First-principles data

| compound | space group | case | theory | remark | result | measured |
|---|---|---|---|---|---|---|
| pilsenite (Bi4Te3) | R-3m | S substituting for Te (6-fold site), 1 in 12 | r2SCAN | - | cell parameter a 4.439 Å; cell parameter along the c axis 43.63 Å; average distance from the dopant site to its 6 nearest neighbors 3.132 Å; volume change per atom -1.366 % | - |
| CsGaH4 | Pnma | - | HSE06 | - | cell parameter a 10.05 Å; cell parameter along the c axis 7.980 Å; mass density 2.866 g/cm^3 | - |
| SrSe2 | C2/c, #15 | bismuth on the selenium site, 1-in-16 replacement | r2SCAN | - | cell parameter a 9.851 Å; lattice parameter b 4.703 Å; cell parameter along the c axis 9.256 Å; d_avg (doped site to nearest atom) 2.699 Å; volume change per atom 1.880 % | - |
| SrTl2As2 | C2/m, #12 | - | r2SCAN | - | cell parameter a 7.577 Å; lattice parameter b 4.374 Å; cell parameter along the c axis 9.478 Å; mass density 7.088 g/cm^3; average nearest-neighbor distance ⟨dNN⟩ 2.874 Å; mean bond length at the As site for 3-fold coordination 2.799 Å | - |
| AuAsTe4 | C2/m | - | r2SCAN | - | cell parameter a 12.77 Å; lattice parameter b 4.235 Å; cell parameter along the c axis 7.196 Å | - |
| lithium niobite (LiNbO2) | - | antimony on the niobium site, 1-in-8 replacement | r2SCAN | - | cell parameter a 2.931 Å; cell parameter along the c axis 10.50 Å; average distance from the dopant site to its 6 nearest neighbors 2.312 Å; volume change per atom 2.584 % | - |
| CaMg2PBi | P3m1 | Be substituting for Mg (4-fold site), 1 in 18 | r2SCAN | - | cell parameter a 4.466 Å; cell parameter along the c axis 7.322 Å; average distance from the dopant site to its 4 nearest neighbors 2.557 Å; volume change per atom -1.308 % | - |
| chalcopyrite-type ZGP | - | tungsten on the germanium site, 1-in-10 replacement | r2SCAN | - | cell parameter a 5.440 Å; cell parameter along the c axis 10.80 Å; average distance from the dopant site to its 4 nearest neighbors 2.314 Å; volume change per atom 0.396 % | - |
| AgP2BiS6 | P-1, #2 | zirconium on the bismuth site, 1-in-4 replacement | r2SCAN | - | cell parameter a 6.434 Å; lattice parameter b 7.204 Å; cell parameter along the c axis 9.706 Å; average distance from the dopant site to its 7 nearest neighbors 2.758 Å; volume change per atom -3.250 % | - |
| HfMnAu4 | P4/mmm, #123 | scandium on the hafnium site, 1-in-4 replacement | r2SCAN | - | cell parameter a 3.487 Å; cell parameter along the c axis 8.720 Å; average distance from the dopant site to its 10 nearest neighbors 2.892 Å; volume change per atom -0.157 % | - |
| SrNiAs2 | C2/c, #15 | phosphorus on the arsenic site (4-fold site), 1-in-16 replacement | r2SCAN | - | cell parameter a 4.398 Å; lattice parameter b 16.31 Å; cell parameter along the c axis 4.425 Å; average distance from the dopant site to its 4 nearest neighbors 2.319 Å; volume change per atom -0.715 % | - |
| Co3N (tricobalt nitride) | P6322, #182 | fluorine on the nitrogen site, 1-in-6 replacement | PBEsol | - | cell parameter a 4.574 Å; cell parameter along the c axis 4.233 Å; average distance from the dopant site to its 6 nearest neighbors 2.093 Å; volume change per atom 3.959 % | - |
| Sr4Fe4O11 | Cmmm, #65 | - | r2SCAN | not the ground state | cell parameter a 7.664 Å; lattice parameter b 10.95 Å; cell parameter along the c axis 5.460 Å | a = 7.702, b = 10.974, c = 5.473 Å (diffraction, on the paper's own axes) |
| Tl4SSe | C2/m, #12 | - | r2SCAN | - | cell parameter a 14.20 Å; lattice parameter b 4.323 Å; cell parameter along the c axis 7.486 Å; mass density 7.891 g/cm^3; average nearest-neighbor distance ⟨dNN⟩ 2.957 Å; conventional unit cell angle β 121.8 degrees | - |
| Ti8SiC3 | R-3m, #166 | hafnium on the titanium site (3-fold site), 1-in-16 replacement | r2SCAN | - | cell parameter a 6.200 Å; cell parameter along the c axis 16.18 Å; average distance from the dopant site to its 3 nearest neighbors 2.278 Å; volume change per atom 0.971 % | - |
| Ga6AlP6As | R3m, #160 | mercury on the gallium site (site 3 of 6), 1-in-18 replacement | r2SCAN | - | cell parameter a 3.890 Å; cell parameter along the c axis 66.77 Å; average distance from the dopant site to its 4 nearest neighbors 2.517 Å; volume change per atom 0.938 % | - |
| Si5Ge4Sn | C2, #5 | antimony on the tin site, 25% Sb doping | r2SCAN | doubtful: the k-mesh, or the interpolation on it, may be too coarse | cell parameter a 12.55 Å; lattice parameter b 5.632 Å; cell parameter along the c axis 8.922 Å | - |
| β-germanium(IV) nitride | - | nickel on the germanium site, 4.17% Ni doping | r2SCAN | - | cell parameter a 8.052 Å; cell parameter along the c axis 3.082 Å; average distance from the dopant site to its 4 nearest neighbors 1.863 Å; volume change per atom 0.333 % | - |
| RbZn4As3 | P4/mmm | - | r2SCAN | - | cell parameter a 4.150 Å; cell parameter along the c axis 10.40 Å | a = 4.171, c = 10.355 Å (200 K, diffraction) |
| In5Al3PSb7 | Pm | Bi substituting for Sb (site 4 of 7), 1 in 14 | r2SCAN | - | cell parameter a 7.769 Å; lattice parameter b 4.471 Å; cell parameter along the c axis 14.87 Å; average distance from the dopant site to its 4 nearest neighbors 2.799 Å; volume change per atom 0.578 % | - |
| MgY3Ir2 | P4/mmm, #123 | - | r2SCAN | - | cell parameter a 3.491 Å; cell parameter along the c axis 11.09 Å; mass density 8.299 g/cm^3; average nearest-neighbor distance ⟨dNN⟩ 3.005 Å; min. internuclear distance 2.917 Å | - |
| HfZr2N | Cmc21, #36 | - | r2SCAN | - | cell parameter a 3.237 Å; lattice parameter b 17.01 Å; cell parameter along the c axis 5.203 Å | - |
| Ga5As4Sb | Cm, #8 | - | r2SCAN | - | cell parameter a 7.048 Å; lattice parameter b 4.082 Å; cell parameter along the c axis 16.81 Å | - |
| Y3PdAg2 | P4/mmm | - | r2SCAN | - | cell parameter a 3.565 Å; cell parameter along the c axis 10.86 Å; mass density 7.087 g/cm^3; average nearest-neighbor distance ⟨dNN⟩ 3.084 Å; min. internuclear distance 3.047 Å | - |